First-principles data

rock salt TiC, -1.5% uniaxial strain along [111], other dimensions held by DFT-PBE -> density of states within about 0.2 eV of the Fermi energy 0.150 states/eV per atom, free-carrier plasma energy averaged over all directions 3.612 eV, Drude ħω_p (ab-plane component) 3.529 eV, unscreened plasma frequency along c 3.772 eV, orientation-averaged ρλ product 23.50 10⁻¹⁶ Ω m², (ρλ)_ab 25.10 10⁻¹⁶ Ω m²
ordered AlAs0.5P0.5 (P-4m2, no. 115) by SCAN -> calculated bandgap energy 1.56 eV
HfZrTiN3 (I4mm, no. 107) by PET-OMAD-S (machine-learned potential) (remark: without LO-TO splitting) -> highest phonon wavenumber at q = 0 (without LO–TO splitting) 630 1/cm
NaCl-type BaSe by DFT-PBEsol -> mean atomic volume 35.1 Å³ per atom; vs measured: volume = 35.94 Å³/atom (diffraction)